First-principles data

- Ge3Si3N8 [#174], neutral missing nitrogen atom (next to 3 Ge), periodic cell with 28 atoms: PBE net spin moment of the cell 1 μB, largest spin moment on one atom 0.235 μB
- Hf2NbN3 [Cmcm], (001) surface, 8.9 Å film: PBEsol surface energy 1.59 J/m2
- VTaC2 [#123], tungsten-for-tantalum substitution, sublattice concentration 1/8: r²SCAN density of states within about 0.4 eV of the Fermi level 0.499 states/eV per atom
- Sr2TiSnO6 [P4/mmm]: PBEsol formation energy -2.79 eV/atom
- CoWP [#62], (001) facet, 13.5-Å-thick slab: PBEsol (remark: doubtful: it includes the strain energy of another functional's geometry) surface energy 2.85 J/m2
- MoSi2-type Ti2Zn, (110) facet, 6.4-Å-thick slab: PBE work function 4.18 eV
- Zr4PtZn [#12], (100) facet, 16.3-Å-thick slab: PBEsol mean distance to the nearest neighbour 2.837 Å, distance between the film's outermost nuclei 14.14 Å, shortest distance between two atoms 2.759 Å
- Ni2GaSb [#31], (100) facet, 5.5-Å-thick slab: PBE (remark: doubtful: it includes the strain energy of another functional's geometry) surface energy 1.12 J/m2
- ZrB12 [Fm-3m], (001) surface, 11.1 Å film: PBE work function 5.21 eV
- Hf2ZrC3 [#164], (10-10) facet, 8.5-Å-thick slab: r²SCAN+rVV10 work function 3.99 eV
- LiNaAg2O2 [#15]: PBE+rVV10L computed widest gap near the Fermi level 1.055 eV, computed gap between filled and empty levels 1.055 eV
- PdZn [#166]: PBEsol density of states within about 0.4 eV of the Fermi level 0.394 states/eV per atom
- PbSO3 [#11], (010) facet, 8.1-Å-thick slab: LAK computed band gap 2.82 eV
- W2CSi [#187], (11-20) facet, 5.9-Å-thick slab: r²SCAN surface energy 2.67 J/m2
- marcasite-type RuAs2 [Pnnm], (100) surface, 13.6 Å film: r²SCAN (remark: doubtful: it includes the strain energy of another functional's geometry) surface energy 2.22 J/m2
- Rb2Pd3Se4 [Fddd], Ni substituting for Pd (site 2 of 2), 1 in 12: r²SCAN lattice constant a 6.405 Å, lattice constant b 11.08 Å, lattice constant c 27.59 Å, mean distance from the doped site to its 4 nearest neighbours 2.343 Å, change in volume per atom -0.822 %
- MgZn3O4 [#215]: HSE06@PBE computed widest gap near the Fermi level 2.985 eV, computed gap between filled and empty levels 2.985 eV; vs measured: MgZn3O4 (alloy, P63mc): band gap 3.83 eV (film, optical absorption)
- TaNbMoWSe8 [Pmm2]: GFN1-xTB (tight binding) volume 18.7 Å³/atom
- L10 NiFe [P4/mmm], (110) surface, 5.2 Å film: LDA net magnetic moment 1.68 μB/atom
- rock-salt ZrN, (110) facet, 8.0-Å-thick slab: WC density of states within about 0.2 eV of the Fermi level 0.512 states/eV per atom
- WMo6 [#12], (001) facet, 15.7-Å-thick slab: RPBE density of states within about 0.2 eV of the Fermi level 0.785 states/eV per atom
- ringwoodite (Mg2SiO4): PBE bulk modulus 166 GPa; vs measured: bulk modulus 184 GPa (single crystal, single-crystal X-ray compression)
- YScGaN3 [#156]: PBE computed widest gap near the Fermi level 0.797 eV, computed gap between filled and empty levels 0.797 eV
- Bi2Sb2Se3STe2 [#6], free-standing 2D crystal, 2-layer: PBE+D3(BJ) mean distance to the nearest neighbour 2.846 Å, height between the outermost atoms 16.89 Å, mean spacing of the layers 9.629 Å
- zinc-blende AlN, neutral missing nitrogen atom, periodic cell with 54 atoms: r²SCAN mean outward shift of the defect site's first shell of neighbours -0.005 Å, largest shift of a host atom 0.005 Å
- W3MoSe8 [#187], neutral selenium-on-tungsten antisite (site 1 of 2), vs. pure elements, 36 atoms/cell: PBE+D3(BJ) formation energy 4.68 eV
- 1T-HfSe2 [P-3m1], sheet, 4 layers: WC computed band gap 0.42 eV; vs measured: bulk HfSe2 (P-3m1): band gap 1.1 eV
- zinc-blende SnC [#216], (110) facet, d_slab = 7.1 Å, hydrogen termination: PBE+D3 ionization energy 4.58 eV
- wurtzite AlSb: PBE volume 30.0 Å³/atom; vs measured: AlSb (F-43m): volume 28.86 Å³/atom (diffraction)
- PbSi5 [#12]: PBE (remark: doubtful: it includes the strain energy of another functional's geometry) formation energy 0.22 eV/atom
- PaSb2 [P4/nmm], (100) surface, 8.6 Å film: PBEsol (remark: doubtful: the gap is so narrow that the bands may be crossed or inverted) computed smallest direct gap 0.089 eV
- rock-salt HfN, (001) facet, 11.3-Å-thick slab: PBE density of states within about 0.2 eV of the Fermi level 0.320 states/eV per atom